First-principles data

ordered SiS₀.₂₅Se₁.₇₅ [C2] | HSE06@PBE | calculated lowest direct bandgap: 3.523 eV
cuprite red copper oxide, ε_[111] = +3%, uniaxial | PBE0 | calculated lowest direct bandgap: 2.565 eV; vs observed: unstrained Cu2O (Pn-3m): band gap 2.1 eV (direct)
wurtzite aluminium antimonide [P6₃mc], ε_[0001] = -2.25%, uniaxial | RPBE+D3 | calculated lowest direct bandgap: 0.832 eV; vs observed: unstrained AlSb (cubic): smallest direct gap 2.3 eV (4.2 K, at the Γ point)
anatase hafnium(IV) oxide, -3% biaxial strain parallel to (001), zero out-of-plane strain | GW (G0W0 from PBE) | calculated lowest direct bandgap: 6.898 eV; vs observed: unstrained HfO2 (phase not stated): smallest direct gap 5.9 eV
ScGaAlInO₆ [R3] | DFT-HSE06 | calculated lowest direct bandgap: 5.085 eV
Pb₃S₂Te [P3̄m1] | HSE03 | calculated lowest direct bandgap: 0.932 eV
ScBiSb2Te6, sheet | DFT-PBE | calculated lowest direct bandgap: 1.193 eV
SrZn2N2 [P-3m1] | GW (G0W0 from PBE) | calculated lowest direct bandgap: 0.730 eV; vs observed: band gap 1.6 eV (powder)
ordered AlAs₀.₈Sb₀.₂ [I4̄m2], under biaxial strain of +1% in the (001) plane | DFT (LDA) | calculated lowest direct bandgap: 1.079 eV
HfSiC₂ [P6₃mc] | DFT-PBEsol | calculated lowest direct bandgap: 0.992 eV
Rb₂AuInBr₆ [Fm3̄m], cell parameters taken from Rb₂AuInI₆ | DFT-HSE06 | calculated lowest direct bandgap: 0.253 eV
cubic BaSnO3 [Pm-3m], +3% biaxial strain in the (111) plane | WC (remark: doubtful: the gap is so narrow that the bands may be crossed or inverted) | calculated lowest direct bandgap: 0.518 eV; vs observed: unstrained BaSnO3 (cubic perovskite, Pm-3m): smallest direct gap 3.1 eV (single crystal, optical transmission)